crystal  space group  system  expt.  functional  result
orthorhombic YBa2Cu3O7  -  under uniaxial strain of +1% in the [100] direction  YBa2Cu3O7 (Pmmm): a = 3.816, b = 3.882, c = 11.655 Å (diffraction, on the paper's own axes); unstrained YBa2Cu3O7 (Pmmm): density = 6.3 g/cm³  r2SCAN meta-GGA  a-axis lattice constant 3.851 Å; unit-cell edge length b 3.864 Å; cell length c 11.60 Å; D_calc 6.410 g/cc; avg. NN distance rNN 2.082 Å; shortest bond length from Y to its first coordination sphere 2.387 Å
monoclinic Au2 Cu1 Sn3  C2/m  +1.5% (001) biaxial strain, out-of-plane dimension fixed  -  DFT-LDA  near-Fermi-level density of states (DOS, window half-width ≈ 0.4 eV) 0.396 states/eV per atom